cubic barium stannate by DFT (r2SCAN) → atomic volume 14.1 Å³/atom [measured: volume = 13.87 Å³/atom (diffraction)]
Sr4V2O4(Se2O5)(SeO3)4 (Fdd2) by DFT (r2SCAN) → atomic volume 15.0 Å³/atom [measured: volume = 14.90 Å³/atom (296 K, diffraction)]
pyrite-type ruthenium disulfide by DFT (r2SCAN) → atomic volume 14.9 Å³/atom [measured: volume = 14.72 Å³/atom (diffraction)]
Ag7PbP3S12 (P21/c) by revPBE (remark: it relaxed far from the starting structure) → atomic volume 24.6 Å³/atom [measured: volume = 21.37 Å³/atom (293 K, diffraction)]
ZnMn2As2 (No. 164) by optB88-vdW → atomic volume 18.0 Å³/atom [measured: volume = 19.13 Å³/atom (diffraction)]
A-type praseodymium(III) oxide by RPBE → atomic volume 16.7 Å³/atom [measured: Pr2O3 (P321): volume = 15.40 Å³/atom (diffraction)]
Cu2ZnSnSe4 (I-42m) by PBE+D3 → atomic volume 22.9 Å³/atom [measured: volume = 22.93 Å³/atom (diffraction)]
Sb2O5 (C2/c) by r2SCAN+D4 → atomic volume 11.4 Å³/atom [measured: volume = 11.37 Å³/atom (diffraction)]
YbP (Fm-3m) by PBE+D3 → atomic volume 21.1 Å³/atom [measured: volume = 21.39 Å³/atom (diffraction)]
LaTe3 (Cmcm) by vdW-DF-cx → atomic volume 31.4 Å³/atom
V6BaO11 (No. 194) by DFT (PBEsol) → atomic volume 10.2 Å³/atom
AlB2-type magnesium diboride by revTPSS → atomic volume 9.5 Å³/atom [measured: volume = 9.68 Å³/atom (diffraction)]